Relaxed structures from a DFT study of interstitial Li in BaTiO3 (R3m)

They can include metastable forms and reference structures, such as a clean host or a free molecule. Learned potentials proposed many of the starting structures, and made any amorphous part.

A periodic cell (Ba12LiO36Ti12, charge +1), relaxed in r2SCAN with forces of up to 0.29 eV/Å left:
61
Lattice="-5.6797 6.5584 -4.6628 2.8399 8.198 4.6628 5.6797 6.5584 -4.6628" pbc="T T T"
O 2.798 9.814 -6.955
Ba -0.031 9.857 -7.004
O 1.425 12.342 -6.956
O 0.033 14.776 -6.964
O -1.359 12.35 -6.909
O 1.472 17.265 -6.926
Ti 0.038 13.151 -5.954
Ba 2.85 11.483 -4.721
O -2.863 6.589 -4.623
O 2.819 6.551 -4.601
O 1.425 9.021 -4.618
O 4.301 9.049 -4.614
O -1.362 9.068 -4.586
O 0.069 11.474 -4.592
O -1.402 13.991 -4.598
O 1.463 13.979 -4.617
O 4.252 13.957 -4.619
O 2.854 16.403 -4.602
Ba -2.576 11.603 -4.509
Ti 0.051 9.82 -3.6
Ti 5.659 9.831 -3.602
Ti 2.847 14.756 -3.618
Ba -2.823 8.228 -2.374
Ba 5.688 13.114 -2.364
O -1.385 5.758 -2.29
O 0.038 8.171 -2.285
Ba 2.85 8.175 -2.342
O 1.468 10.665 -2.293
O 4.254 10.69 -2.313
O -2.825 13.13 -2.266
Ba 0.024 13.141 -2.341
O 2.839 13.109 -2.299
O 1.376 15.632 -2.282
O 4.263 15.585 -2.274
O 2.778 3.333 -2.231
O 1.405 5.693 -2.239
O -1.42 10.701 -2.241
Ti -0.012 6.551 -1.278
Ti 2.846 11.481 -1.316
Ti -0.029 16.394 -1.274
Ti 5.618 16.37 -1.266
Ti -2.846 11.473 -1.227
Li 1.394 4.105 -1.125
Ba -0.017 9.829 -0.053
O 1.414 2.56 0.012
O 0.059 4.896 0.005
O 2.833 9.82 0.018
Ba 5.677 9.848 -0.025
O 1.351 12.336 0.013
Ba 2.816 14.751 -0.031
O 1.473 7.384 0.061
O -1.423 12.344 0.072
O 4.266 12.313 0.05
O 7.061 12.322 0.077
Ti -0.058 13.149 1.046
Ti 2.829 8.198 1.06
Ti 5.645 13.102 1.064
Ba 2.604 11.374 2.111
O 1.372 9.028 2.37
O 4.266 9.076 2.384
Ba 2.815 8.211 4.625

A periodic cell (Ba26LiO78Ti26, charge +1), relaxed in r2SCAN:
131
Lattice="-2.8399 11.4772 -4.6628 -8.5196 -1.6396 -9.3255 -5.6797 6.5584 9.3255" pbc="T T T"
O -9.925 4.119 -11.554
O -9.95 9.041 -11.56
Ti -11.329 9.858 -10.573
Ba -8.511 8.204 -9.326
O -8.524 3.247 -9.231
O -9.943 5.742 -9.227
O -11.311 8.182 -9.201
O -12.778 10.713 -9.199
O -9.904 10.685 -9.23
O -7.116 10.679 -9.23
O -14.211 13.113 -9.227
Ti -8.537 1.634 -8.238
Ti -11.316 6.534 -8.224
Ti -8.513 11.485 -8.242
Ba -8.512 4.904 -6.991
Ba -5.69 9.836 -6.982
Ba -11.335 9.861 -6.962
O -8.512 -0.014 -6.901
O -9.97 2.465 -6.9
O -7.068 2.473 -6.9
O -11.353 4.894 -6.897
O -5.678 4.894 -6.894
O -12.794 7.412 -6.856
O -9.911 7.378 -6.902
O -7.12 7.388 -6.905
O -8.521 9.81 -6.902
O -12.766 12.34 -6.885
O -9.971 12.324 -6.891
Ti -11.366 3.264 -5.912
Ti -5.681 3.28 -5.911
Ti -8.519 8.188 -5.938
Ti -11.369 13.129 -5.906
Ba -8.519 1.631 -4.66
Ba -11.398 6.539 -4.67
Ba -5.695 6.552 -4.652
Ba -14.218 11.495 -4.653
Ba -8.539 11.475 -4.654
O -5.671 1.623 -4.569
O -9.927 4.092 -4.573
O -7.128 4.101 -4.57
O -4.243 4.119 -4.563
O -8.543 6.502 -4.594
O -10.016 9.033 -4.589
O -7.11 9.015 -4.551
O -11.381 11.466 -4.562
Ba -2.88 11.461 -4.643
O -15.611 13.959 -4.558
O -12.812 13.968 -4.563
O -9.925 13.967 -4.561
O -12.791 9.045 -4.542
O -4.315 9.018 -4.535
O -5.718 11.444 -4.533
Ti -8.539 4.868 -3.591
Ti -2.85 4.926 -3.576
Ti -5.721 9.819 -3.556
Ti -11.416 9.86 -3.576
Ti -14.215 14.756 -3.574
Ba -8.766 8.061 -2.512
Ba -11.381 3.282 -2.322
Ba -5.685 3.28 -2.327
Ba -14.227 8.196 -2.31
Ba -2.857 8.208 -2.311
Ba -11.368 13.124 -2.327
Ba -5.688 13.101 -2.311
O -4.252 0.834 -2.224
O -8.525 3.27 -2.242
O -2.86 3.261 -2.226
O -12.799 5.737 -2.223
O -10.009 5.732 -2.242
O -7.096 5.77 -2.236
O -4.306 5.788 -2.233
O -11.408 8.155 -2.232
O -5.755 8.228 -2.167
O -7.125 10.592 -2.168
O -12.806 10.675 -2.236
O -9.922 10.659 -2.233
O -4.221 10.684 -2.192
O -14.205 13.096 -2.232
O -8.513 13.068 -2.237
O -12.753 15.604 -2.235
Ti -2.859 1.641 -1.24
Ti -11.434 6.523 -1.23
Ti -5.708 6.546 -1.234
Ti -14.21 11.48 -1.245
Ti -8.549 11.469 -1.232
Li -7.137 9.007 -1.071
Ba -8.543 4.926 -0.002
Ba -2.85 4.92 0.004
Ba -11.375 9.828 0.001
Ba -8.527 14.753 0.005
O -4.298 2.486 0.101
O -1.41 2.469 0.105
O -11.381 4.905 0.096
O -5.699 4.923 0.094
O -12.814 7.377 0.095
O -9.913 7.402 0.099
O -4.218 7.419 0.118
O -7.119 7.457 0.064
O -8.47 9.794 0.063
O -12.748 12.309 0.097
O -9.95 12.289 0.097
O -7.053 12.319 0.115
O -11.352 14.726 0.092
Ba -5.425 9.986 0.216
Ti -5.689 3.286 1.087
Ti -8.55 8.185 1.112
Ti -11.359 13.111 1.084
Ti -5.688 13.155 1.109
Ba -11.36 6.562 2.337
Ba -5.679 6.577 2.336
Ba -8.509 11.477 2.335
O -7.123 4.117 2.431
O -4.247 4.115 2.425
O -8.508 6.549 2.408
O -9.947 9.039 2.411
O -7.063 9.052 2.445
O -9.923 13.946 2.431
O -7.131 13.963 2.434
O -8.546 16.371 2.435
O -5.671 11.477 2.458
Ti -8.519 4.917 3.419
Ti -8.538 14.753 3.423
Ti -5.692 9.84 3.468
Ba -8.526 8.2 4.675
O -7.092 5.755 4.758
O -4.303 5.756 4.761
O -5.698 8.182 4.775
O -7.133 10.677 4.773
O -8.53 13.097 4.763
Ti -5.704 6.545 5.751
O -7.148 7.387 7.102

A periodic cell (Ba12LiO36Ti12, charge +1), relaxed in HSE06 with forces of up to 0.18 eV/Å left:
61
Lattice="-5.6797 6.5584 -4.6628 2.8399 8.198 4.6628 5.6797 6.5584 -4.6628" pbc="T T T"
O 0.04 14.763 -6.95
O 2.803 9.793 -6.93
O -1.336 12.36 -6.881
O 1.422 12.351 -6.938
O 1.481 17.269 -6.897
Ti 0.053 13.158 -5.993
Ba 2.848 11.474 -4.735
O 2.808 6.529 -4.575
O -2.872 6.573 -4.607
O 1.421 9.022 -4.6
O -1.34 9.079 -4.561
O 4.315 9.051 -4.589
O 0.068 11.454 -4.573
O -1.417 13.998 -4.572
O 1.479 13.986 -4.601
O 4.243 13.963 -4.604
O 2.859 16.385 -4.585
Ba -2.549 11.62 -4.499
Ti 2.854 14.759 -3.663
Ti 0.069 9.818 -3.639
Ti 5.659 9.83 -3.643
Ba -2.818 8.245 -2.401
Ba 2.857 8.182 -2.368
Ba 0.033 13.143 -2.365
Ba 5.705 13.115 -2.388
Ba 2.817 18.049 -2.365
O -1.375 5.77 -2.276
O 0.045 8.147 -2.265
O 1.476 10.667 -2.27
O 4.25 10.699 -2.294
O 2.839 13.091 -2.281
O 1.351 15.649 -2.262
O 4.268 15.583 -2.255
O 2.771 3.326 -2.201
O 1.398 5.687 -2.212
O -1.434 10.71 -2.224
O -2.825 13.11 -2.245
Ti 2.85 11.477 -1.363
Ti -0.01 6.542 -1.317
Ti -2.845 11.48 -1.273
Ti -0.042 16.403 -1.313
Ti 5.613 16.37 -1.313
Li 1.386 4.103 -1.117
Ba -0.019 9.836 -0.07
Ba 5.681 9.845 -0.05
Ba 2.813 14.758 -0.061
O 1.404 2.563 0.034
O 0.048 4.881 0.024
O 2.831 9.805 0.042
O 1.332 12.351 0.036
O 1.492 7.395 0.08
O 4.267 12.313 0.067
O 7.043 12.321 0.108
O -1.424 12.36 0.09
Ti 2.832 8.201 1.021
Ti 5.63 13.099 1.023
Ti -0.063 13.156 1
Ba 2.58 11.366 2.084
O 1.357 9.04 2.395
O 4.27 9.085 2.402
Ba 2.795 8.213 4.594

A periodic cell (Ba12LiO36Ti12, net moment 1 μB), relaxed in HSE06 with forces of up to 0.16 eV/Å left:
61
Lattice="-5.6797 6.5584 -4.6628 2.8399 8.198 4.6628 5.6797 6.5584 -4.6628" pbc="T T T"
O 2.802 9.787 -6.926
O -1.338 12.341 -6.881
O 1.439 12.319 -6.927
O 0.052 14.712 -6.924
O 1.47 17.268 -6.91
Ti 0.05 13.144 -5.978
O -4.174 9.106 -4.722
Ba 2.858 11.478 -4.719
O 2.826 6.525 -4.589
O -2.877 6.553 -4.606
O 1.424 9.021 -4.593
O 4.289 9.03 -4.622
O -1.334 9.076 -4.564
O 0.077 11.448 -4.552
O -1.413 13.993 -4.572
O 1.47 13.982 -4.596
O 4.229 13.979 -4.596
O 2.841 16.393 -4.582
Ba -2.543 11.607 -4.49
Ti 0.067 9.796 -3.611
Ti 5.643 9.826 -3.58
Ti 2.829 14.768 -3.628
Ba -2.807 8.232 -2.392
Ba 2.845 8.168 -2.366
Ba 5.686 13.126 -2.404
Ba 0.035 13.155 -2.355
Ba 2.808 18.041 -2.354
O 2.795 3.328 -2.259
O 1.416 5.706 -2.266
O -1.381 5.774 -2.291
O 0.046 8.175 -2.272
O 1.47 10.671 -2.259
O 4.218 10.718 -2.271
O 2.825 13.11 -2.274
O 1.369 15.643 -2.269
O -1.447 10.711 -2.216
O -2.828 13.111 -2.244
O 4.28 15.588 -2.247
Ti -0.012 6.491 -1.288
Ti -2.856 11.483 -1.257
Ti 2.845 11.483 -1.345
Ti -0.086 16.444 -1.288
Ti 5.636 16.385 -1.285
Li 1.416 4.123 -1.161
O 0.082 4.973 -0.069
Ba -0.032 9.824 -0.071
Ba 2.803 14.765 -0.058
O 2.836 9.81 0.048
Ba 5.68 9.845 -0.025
O 1.327 12.339 0.047
O 1.502 7.408 0.074
O 4.264 12.316 0.056
O 7.05 12.327 0.08
O -1.433 12.351 0.088
Ti 2.836 8.208 1.025
Ti 5.627 13.102 1.019
Ti -0.073 13.159 1.01
Ba 2.568 11.367 2.101
O 1.362 9.03 2.387
O 4.267 9.078 2.387
Ba 2.803 8.223 4.609

A periodic cell (Ba12LiO36Ti12, charge +1), relaxed in DD-RSH-CAM with forces of up to 0.15 eV/Å left:
61
Lattice="-5.6797 6.5584 -4.6628 2.8399 8.198 4.6628 5.6797 6.5584 -4.6628" pbc="T T T"
O 2.798 9.778 -6.923
O -1.324 12.368 -6.872
O 1.428 12.354 -6.939
O 0.05 14.76 -6.947
O 1.49 17.274 -6.895
Ti 0.063 13.159 -6
Ba 2.855 11.484 -4.741
O 2.797 6.512 -4.571
O -2.884 6.571 -4.607
O 1.423 9.02 -4.603
O -1.329 9.087 -4.554
O 4.322 9.055 -4.586
O 0.079 11.441 -4.563
O -1.418 14.002 -4.568
O 1.48 13.988 -4.606
O 4.243 13.967 -4.605
O 2.859 16.373 -4.582
Ba -2.531 11.626 -4.507
Ti 2.859 14.756 -3.67
Ti 0.08 9.814 -3.638
Ti 5.66 9.827 -3.643
Ba -2.804 8.246 -2.405
Ba 2.865 8.176 -2.373
Ba 0.04 13.148 -2.366
Ba 5.706 13.116 -2.396
Ba 2.808 18.061 -2.371
O -1.37 5.773 -2.272
O 0.056 8.136 -2.261
O 1.484 10.664 -2.273
O 4.248 10.7 -2.297
O 2.838 13.08 -2.28
O 4.262 15.581 -2.258
O 1.339 15.659 -2.26
O 2.761 3.32 -2.195
O 1.395 5.679 -2.207
O -1.441 10.72 -2.218
O -2.826 13.103 -2.24
Ti 2.857 11.475 -1.368
Ti -0.009 6.538 -1.318
Ti -2.841 11.485 -1.269
Ti -0.055 16.401 -1.317
Ti 5.603 16.368 -1.315
Li 1.389 4.105 -1.116
Ba -0.018 9.84 -0.08
Ba 5.683 9.85 -0.051
Ba 2.798 14.757 -0.063
O 1.405 2.572 0.03
O 0.056 4.871 0.021
O 2.828 9.798 0.045
O 1.316 12.355 0.043
O 1.501 7.397 0.083
O 4.262 12.311 0.061
O 7.029 12.322 0.112
O -1.427 12.366 0.092
Ti 2.838 8.202 1.018
Ti 5.614 13.092 1.02
Ti -0.071 13.167 0.997
Ba 2.577 11.376 2.078
O 1.346 9.044 2.399
O 4.262 9.087 2.404
Ba 2.784 8.213 4.6

A periodic cell (Ba12LiO36Ti12, net moment 1 μB), relaxed in DD-RSH-CAM:
61
Lattice="-5.6797 6.5584 -4.6628 2.8399 8.198 4.6628 5.6797 6.5584 -4.6628" pbc="T T T"
O 2.8 9.779 -6.925
O -1.323 12.341 -6.866
O 1.442 12.319 -6.925
O 0.054 14.7 -6.915
O 1.474 17.271 -6.914
Ti 0.063 13.135 -5.975
O -4.16 9.106 -4.738
Ba 2.866 11.479 -4.724
O -2.882 6.547 -4.606
O 2.821 6.511 -4.584
O 1.427 9.02 -4.594
O 4.28 9.023 -4.634
O -1.317 9.085 -4.558
O -1.42 13.994 -4.562
O 1.474 13.982 -4.591
O 4.221 13.985 -4.593
O 2.838 16.388 -4.582
O 0.08 11.442 -4.543
Ba -2.535 11.608 -4.49
Ti 0.083 9.789 -3.609
Ti 5.651 9.828 -3.576
Ti 2.831 14.776 -3.632
Ba -2.804 8.234 -2.398
Ba 2.857 8.166 -2.367
Ba 5.685 13.126 -2.412
Ba 0.035 13.156 -2.357
Ba 2.806 18.042 -2.355
O 2.784 3.325 -2.262
O 1.414 5.7 -2.266
O -1.375 5.783 -2.294
O 0.051 8.178 -2.274
O 1.469 10.672 -2.257
O 4.203 10.72 -2.266
O 2.822 13.097 -2.27
O 1.363 15.643 -2.267
O -1.461 10.722 -2.205
O -2.834 13.105 -2.239
O 4.279 15.589 -2.246
Ti -0.004 6.486 -1.298
Ti -2.858 11.493 -1.256
Ti 2.842 11.485 -1.344
Ti -0.097 16.446 -1.299
Ti 5.642 16.39 -1.284
Li 1.419 4.125 -1.161
O 0.084 4.985 -0.089
Ba -0.03 9.822 -0.072
Ba 2.8 14.769 -0.065
Ba 5.679 9.84 -0.037
O 1.509 7.411 0.075
O 2.831 9.807 0.056
O 1.316 12.343 0.055
O 4.262 12.318 0.055
O 7.04 12.324 0.084
O -1.435 12.354 0.092
Ti 2.835 8.21 1.024
Ti 5.618 13.096 1.012
Ti -0.078 13.165 1.007
Ba 2.567 11.371 2.106
O 1.358 9.032 2.388
O 4.266 9.078 2.385
Ba 2.797 8.228 4.614
